Calculated properties

chalcopyrite silver aluminum telluride; B3LYP; theoretical band gap: 2.2 eV; vs experiment: band gap 2.3 eV